* Al3 Ba3 N5 (space group P-1): r2SCAN+rVV10 V/N 16.1 A^3/atom
* As2 O8 Pb1 Sr2 (space group R-3m): DFT (r2SCAN) K_0 92 GPa
* Hf1 N1 Ta2 (space group P4/nmm): DFT (LDA) mass per unit volume 15.91 g/cc, formation energy ΔE_cp relative to the most competing phases 53 meV per atom, density of states at the Fermi level 0.57 per eV per atom
* O6 Pb4 Ti1 (space group Cc), Tl_Pb center: r2SCAN, against HSE06's band edges donor ionization energy 2.11 eV, distance of the deepest charge transition level from the closer band edge 1.20 eV, acceptor level above the VBM 1.20 eV, classical capture barrier height in the configuration coordinate diagram 0.39 eV, acceptor PL peak energy 1.26 eV
* Sr2PtZn3 (space group Fmmm): DFT (r2SCAN) V/N 24.1 A^3/atom
* pyrite-type ZnSe2 (1 0 0): r2SCAN+rVV10 surface energy 0.42 J m-2
* defect chalcopyrite ZnGa2Se4 (space group I-4), (100) surface: HSE06, as a correction to r2SCAN+rVV10 (remark: about 0.4 eV less on a face of like energy) IP (HSE06) 6.96 eV, E_vac − E_CBM (HSE06, most stable face) 4.40 eV
* Li2SnTeO6 (space group Pnn2): r2SCAN, without spin-orbit coupling, over all directions average electron effective mass 0.46 m_e
* La1 O1 Sb1 Se2 (space group P21/m): hybrid DFT (HSE06) calculated bandgap 0.16 eV [measured: La1 O1 Sb1 Se2 (P4/nmm): band gap 1.0 eV (powder, diffuse reflectance)]
* Ge1 O5 Sc2 (2 0 -1) (space group C2/c), slab: large: the study of adsorption in HSE06+D4 (starting from r2SCAN's structures) HSE06+D4 adsorption energy of oxygen 3.17 eV
* Cu1 Mg4 (space group C2/m): OFR2 magnetization 0.00 T, absolute spin polarisation at the Fermi level 0.00 %
* Ti2NbO6 (space group P42/mnm): DFT (r2SCAN) G 107 GPa, modulus of elasticity 277 GPa
* Ag1 Y1 (space group Pm-3m): DFT (r2SCAN) V/N 23.8 A^3/atom [measured: volume 23.70 Å³/atom (diffraction)]
* Mg2B (space group P-3m1): DFT (r2SCAN) G 44 GPa, modulus of elasticity 109 GPa
* Ca24 O36 Ru5 V1 (space group P-3): hybrid DFT (HSE06) (remark: the magnetic order is undecided) site magnetic moment (max.) 1.20 Bohr magnetons, magnetization 0.04 T, E(lowest non-FM order) − E(FM) -5 meV per magnetic atom
* O5 P1 Sb1 (space group C2/c): r2SCAN's bands and phonons, by Fröhlich's formula Fröhlich parameter max(α_e, α_h) with r²SCAN phonons 5.0